First-principles data

* SrCuSbOSe₂ (P2₁/m, No. 11): r2SCAN+rVV10 volume 20.8 Å³ per atom
* Ba₅Nb₄O₁₅ (P-3m1, No. 164): DFT-HSE06 volume 14.3 Å³ per atom; vs measured: volume 14.28 Å³/atom (298 K, diffraction)